Calculated properties

Q: What does r2SCAN give for hexagonal InPbBi2 (space group P-6m2)?
A: The enthalpy of formation is 0.1 eV atom⁻¹.

Q: What does PBE give for orthorhombic YOsIrB2 (space group F222)?
A: The enthalpy of formation is -0.6 eV atom⁻¹.

Measurements on Cd0.6Mg0.4Te (alloy, F-43m) find a band gap of 2.35 eV (film, 5 K).
Q: What does HSE06 give for Mg2Cd3Te5 (space group R3m)?
A: The theoretical minimum direct band gap is 1.99 eV.

Task: estimate the PBE result for trigonal Ti3Co5Ga2Al (space group P3m1).
Answer: magnetic moment 0.0 μB/atom

Q: What does r2SCAN give for orthorhombic ordered PtSn0.5Si0.5 (space group Pmmn)?
A: The density ρ is 12.41 g cm⁻³, the formation energy ΔE_cp relative to the most competing phases is 32 meV per atom, the cohesive energy (E_coh) is 5.44 eV atom⁻¹ and the total DOS at the Fermi energy is 0.31 per eV per atom.

Q: What does r2SCAN give for hexagonal MgIr3B2 (space group P6/mmm)?
A: The volume per atom is 13 Å3/atom.

Task: estimate the r2SCAN result for tetragonal Lu12Ni2Sn3 (space group I4/mmm).
Answer: density ρ 9.99 g cm⁻³, cohesive energy (E_coh) 4.59 eV atom⁻¹ and total DOS at the Fermi energy 0.49 per eV per atom

Q: What does r2SCAN give for cubic K2TlAgF6 (space group Fm-3m)?
A: The volume per atom is 18 Å3/atom.